First-principles data

A neutral Si vacancy in Ni3RuSi8 [Pm-3m] (24-atom cell) was studied in DFT (r2SCAN), where its density of electronic states g(E) within roughly 0.4 eV on either side of the Fermi level equals 0.308 states/eV per atom.
Within rev-vdW-DF2, α-GeSe [Pnma] is found to have a V/N of 23.6 Å³/atom. Experiment gives it a volume of 22.57 Å³/atom (diffraction).
The (1 0 0) face of AsCuSiZr [P4/nmm] (3.7 Å thick layer) was studied in DFT-LDA, where its density of electronic states g(E) within roughly 0.2 eV on either side of the Fermi level equals 0.578 states/eV per atom.
Within DFT-LDA, the (11-20) face of F₄NaY [R-3m] (5.7 Å thick layer) is found to have a valence band maximum below the vacuum level of 7.96 eV.
A sheet of beta-PbO [Pbcm] (2 layers) was studied in GLLB-SC (remark: doubtful), where its hole eff. mass (directional harmonic avg.) equals 4.717 mₑ.
The (1 0 0) face of NiRuSi₂ [P2₁] (4.6 Å thick layer) was studied in DFT (PBEsol), where its E_vac − EF equals 4.54 eV.
Within MACE-MPA-0+D3(BJ) (machine-learned potential), the (0001) face of A-type O₃Y₂ [P-3m1] (11.6 Å thick layer) is found to have a surface energy of 1.08 J m⁻². When O3Y2 (cubic, Ia-3) is measured, the mean surface energy is 1.66 J/m² (surface enthalpy).
Within DFT (PBEsol), a substitutional Ga impurity at the Zn site (GaZn) (site 3 of 3) in CdO₄Zn₃ [P3m1] (doped with 8.33% gallium and biaxially strained by +0.75% in the (0001) plane) is found to have a lattice parameter a of 3.318 angstrom, a unit-cell edge length c of 10.91 angstrom, a mean dopant–neighbour distance over the 4 closest atoms of 1.901 angstrom and a relative change in volume per atom of 0.585 %.
The (100) surface of IrO2 [P42/mnm] (4.5 Å film) was studied in DFT (PBE), where its avg. NN distance rNN equals 1.955 angstrom, its slab thickness between the outermost nuclei equals 4.093 angstrom and its smallest interatomic separation equals 1.953 angstrom.
The (11-20) face of GaInPSb [R3m] (8.4 Å thick layer) was studied in DFT (PBEsol), where its avg. NN distance rNN equals 2.499 angstrom, its slab thickness between the outermost nuclei equals 7.656 angstrom and its smallest interatomic separation equals 2.367 angstrom.
Within DFT (PBEsol), B₂Mo₃P₂W₃ [Amm2] is found to have a V/N of 12.6 Å³/atom.
IMoP [P6₃mc] was studied in DFT (r2SCAN), where its density of electronic states g(E) within roughly 0.2 eV on either side of the Fermi level equals 0.293 states/eV per atom.